DFT results

When Sr2NiZnN in P4/mmm, no. 123 is calculated with r²SCAN, the mean atomic volume is 21 Å^3/atom.
We ran GGA-PBEsol on Li2SiSe2S in Cc, no. 9 and found that its mean atomic volume is 21 Å^3/atom.
When Sc3InAlN5 in I4mm is calculated with LDA, the mean atomic volume is 11 Å^3/atom.
When Li6NBr3 in P-3m1, no. 164 is calculated with r²SCAN, the mean atomic volume is 16 Å^3/atom. Measurements on Li6NBr3 (Fm-3m) find a volume of 17.59 Å³/atom (diffraction).
When Mg2BeHgZn2S6 in C2 is calculated with GGA-PBEsol, the mean atomic volume is 20 Å^3/atom.
When SrYSi in I4/mmm, no. 139 is calculated with GGA-PBEsol, the mean atomic volume is 29 Å^3/atom.
When InGa4P2As3 in R3m, no. 160 is calculated with PET-MAD-S 1.6 (machine-learned potential), the mean atomic volume is 23 Å^3/atom.
When chalcopyrite copper aluminum selenide is calculated with r²SCAN, the mean atomic volume is 22 Å^3/atom. Experimentally, it has a volume of 21.54 Å³/atom (diffraction).
We ran MACE-MPA-0 (machine-learned potential) on MgBeSbH in P3m1, no. 156 and found that its mean atomic volume is 16 Å^3/atom.
We ran r²SCAN on Ti2NbCu6 in P6/mmm, no. 191 and found that its mean atomic volume is 13 Å^3/atom.
We ran HSE on NiPtCu8 in P4/m (+1.6% biaxial strain in the (001) plane) and found that its mean atomic volume is 12 Å^3/atom.
When V3Cu in Pm-3n, no. 223 is calculated with GGA-PBEsol, the mean atomic volume is 13 Å^3/atom.
We ran optB86b-vdW on MnP-type zirconium monotelluride and found that its mean atomic volume is 24 Å^3/atom. In the lab, it shows a volume of 24.20 Å³/atom (293 K, diffraction).
When Ga2NAs in P3m1, no. 156 is calculated with GGA-PBEsol, the mean atomic volume is 17 Å^3/atom.
We ran Hartree-Fock on Mg2AgInSe4 in Cm and found that its mean atomic volume is 29 Å^3/atom.
We ran HSE on Rb2KAu3Bi2 in R-3m (at 3 GPa) and found that its mean atomic volume is 30 Å^3/atom.